| Crystal | Symmetry | Case | Functional | Remark | Atomic volume [Å³/atom] | experiment |
|---|---|---|---|---|---|---|
| trigonal AlBN₂ | No. 156 | - | PET-OMat-S (machine-learned potential) | - | 8.3 | - |
| trigonal Te | - | - | r²SCAN | - | 36.2 | volume 33.99 Å³/atom (diffraction) |
| tetragonal CoNi₄B₂Si | No. 140 | - | PBE | - | 9.5 | - |
| orthorhombic CoCuO₄ | No. 38 | - | rev-vdW-DF2 | - | 9.1 | - |
| trigonal ordered AlAs₀.₅Sb₀.₅ | No. 156 | - | PBEsol | - | 26.0 | - |
| AlN | - | (0001) biaxial strain, ε = +3% | MEAM (force field) | - | 10.7 | unstrained AlN (P63mc): volume 10.43 Å³/atom (diffraction) |
| B20 RuGe | No. 198 | - | MACE-MPA-0 (machine-learned potential) | - | 14.6 | - |
| trigonal ordered ZnSe₀.₅Te₀.₅ | No. 156 | - | r²SCAN | - | 25.6 | - |
| Sn2CO6 | C2 | - | LDA | - | 11.8 | - |
| Sr4Bi2PN | Amm2 | - | PET-MAD-S 1.6 (machine-learned potential) | - | 30.9 | - |
| FeAsS | P21/c | -1.5% biaxial strain in the (100) plane | LDA | doubtful | 13.4 | unstrained FeAsS (P21/c): volume 14.62 Å³/atom (diffraction) |
| K2NiF4-type Sr₂TiO₄ | - | - | CHGNet 0.3.0 (machine-learned potential) | - | 14.0 | volume 13.58 Å³/atom (diffraction) |
| trigonal CuInNF | No. 156 | - | PET-MAD-S 1.6 (machine-learned potential) | - | 15.2 | - |
| rhombohedral NaBiO₂ | No. 166 | - | PBEsol | - | 15.0 | NaBiO2 (C2/c): volume 15.60 Å³/atom (diffraction) |
| hexagonal Be | No. 194 | (0001) biaxial strain, ε = -0.8% | AM05 | - | 7.7 | unstrained Be (P63/mmc): volume 8.11 Å³/atom (diffraction) |
| SrAgBi | P63/mmc | - | PET-OMAD-S (machine-learned potential) | - | 29.0 | volume 29.10 Å³/atom (diffraction) |
| tetragonal Bi₄Ge | No. 139 | - | MACE-MPA-0 (machine-learned potential) | - | 29.7 | - |
| rhombohedral NiFe | No. 166 | - | PET-OMat-S (machine-learned potential) | - | 11.2 | NiFe (P4/mmm): volume 11.49 Å³/atom (diffraction) |
| Mg2Cd2S3Se | Cmmm | - | PET-OMAD-S (machine-learned potential) | - | 19.4 | - |
| cubic K₃W₄O₁₂ | No. 229 | under uniaxial strain of -1% in the [001] direction | PET-MAD-S 1.6 (machine-learned potential) | - | 12.4 | - |
| CdZn3S3Se | R3m | +3% biaxial strain in the (0001) plane | PBEsol | - | 22.1 | - |
| rhombohedral GaSc₃O₆ | No. 146 | (0001) biaxial strain, ε = -0.5% | PET-OMat-S (machine-learned potential) | - | 11.4 | - |
| V4AlC3 MAX phase | P63/mmc | +4.5% biaxial strain in the (0001) plane | CHGNet 0.3.0 (machine-learned potential) | - | 11.1 | - |
| orthorhombic MgZnSn₄O₁₀ | No. 38 | - | r²SCAN | - | 13.1 | - |